First-principles data

formula & symmetry & system & method & remark & result & observed \\
\hline
In7As2Sb5 & R3m, No. 160 & - & PBEsol & - & calculated band gap Eg 0.00 eV & - \\
ordered BeSe0.4Te0.6 & I-4m2, No. 119 & - & r2SCAN & - & electron effective mass 0.41 m₀ & - \\
KBaAgVSe4 & I-4, No. 82 & - & PBEsol & - & heat of formation -0.93 eV atom⁻¹ & - \\
2H-SiC & - & +3% shear strain between [1-100] and [11-20] & r2SCAN & - & lowest optical phonon frequency at Γ (imaginary shown as negative) 268.5 cm^-1; direction-averaged optical dielectric constant 6.596; polarization-averaged long-wavelength refractive index 2.568 & unstrained SiC (2H, P63mc): refractive index 2.6686 (at 500 nm); unstrained SiC (P63mc): electronic permittivity 6.51 (in the basal plane, long-wavelength limit of Cauchy fit to measured indices) \\
Ir2Si & Fm-3m & - & RPA@PBEsol & doubtful: it includes the strain energy of another functional's geometry & heat of formation -0.39 eV atom⁻¹ & - \\
Ba2Mg3In & R-3m, No. 166 & on the lattice of Ba2Mg3Al & HISS & - & DOS within ~0.2 eV of EF 0.714 states/eV per atom & - \\
Y3PdGa2 & P4/mmm, No. 123 & - & r2SCAN & - & average volume per atom 22.3 A^3/atom & - \\
AlB5Sb5As & Pm, No. 6 & - & r2SCAN & - & volumetric mass density 5.569 g cm⁻³; average nearest-neighbour interatomic distance 2.241 angstrom; unit-cell parameter a 6.559 angstrom; unit-cell edge length b 3.760 angstrom; c-axis length 9.249 angstrom; conventional unit-cell parameter β 90.44 ° & - \\
Ta2Nb2AsN3 & Pmm2, No. 25 & +1.6% biaxial strain in the (001) plane, other dimensions held & MACE-MPA-0 (machine-learned potential) & doubtful: it relaxed to a cell whose proportions differ from the given one's by over 8% & lowest optical phonon frequency at Γ (imaginary shown as negative) 49.65 cm^-1 & - \\
YFClI & R3m, No. 160 & - & HISS & - & calculated minimum direct band gap 4.187 eV & - \\
BaSrAu2Si4P6 & Pm, No. 6 & - & PBEsol & - & polycrystalline longitudinal elastic wave velocity vl 3.813 km s⁻¹; isotropic aggregate VS 2.088 km s⁻¹; θD from the mean sound velocity 247.6 K & - \\
BaIrNiAu & R3m & on the lattice of BaIrNiCu & PBEsol & - & ρλ perpendicular to the c-axis 17.02 10⁻¹⁶ Ω m²; ρ × λ parallel to the c axis 65.16 10⁻¹⁶ Ω m² & - \\
RhPt2Sn & P4/mmm & - & PET-OMat-S (machine-learned potential) & - & average volume per atom 16.3 A^3/atom & - \\
ordered AlP0.25As0.75 & P-4m2, No. 115 & - & PBEsol & without LO-TO splitting & maximum zone-center phonon frequency (no LO-TO splitting) 426 cm^-1 & - \\
Ta7Pt & I4/mmm, No. 139 & -1.5% uniaxial strain along [100] & BLYP & - & DOS within ~0.2 eV of EF 0.743 states/eV per atom; E_strained − E_unstrained 2.356 meV atom⁻¹; stress along the uniaxial loading direction (positive for tension) -2.646 GPa & - \\
ordered AlSb0.5As0.5 & P4/mmm, No. 123 & -1.2% uniaxial strain along [110] & TM & - & DOS within ~0.2 eV of EF 0.500 states/eV per atom; E_strained − E_unstrained 1.370 meV atom⁻¹; stress along the uniaxial loading direction (positive for tension) -1.763 GPa & - \\
AuAs & P-3m1, No. 164 & - & PBEsol & doubtful & mean Fermi speed 8.189 10⁵ m/s & - \\
SrRhGa6 & P4/mmm, No. 123 & - & HSE12s & - & DOS within ~0.2 eV of EF 0.283 states/eV per atom & - \\
ordered In0.8Al0.2As & R3m, No. 160 & - & HSE06 & - & heat of formation -0.40 eV atom⁻¹ & - \\
SbP3S2Se4 & Cm, No. 8 & - & HSE06+D3(BJ) & - & heat of formation -0.08 eV atom⁻¹ & - \\
NaCl2 & I4/mmm, No. 139 & - & HSE06 & - & lowest optical phonon frequency at Γ (imaginary shown as negative) 30.38 cm^-1 & - \\
Hf3SSe2Te3 & P3m1, No. 156 & -1.5% biaxial strain in the (0001) plane & rVV10 & without LO-TO splitting & maximum zone-center phonon frequency (no LO-TO splitting) 277 cm^-1 & - \\
CaAuSi & P-6m2, No. 187 & - & rev-vdW-DF2 & - & average volume per atom 20.7 A^3/atom & - \\
Cu2ZnGeSeS2Te & Cm, No. 8 & - & PET-MAD-S 1.6 (machine-learned potential) & - & bulk modulus K 66 GPa & - \\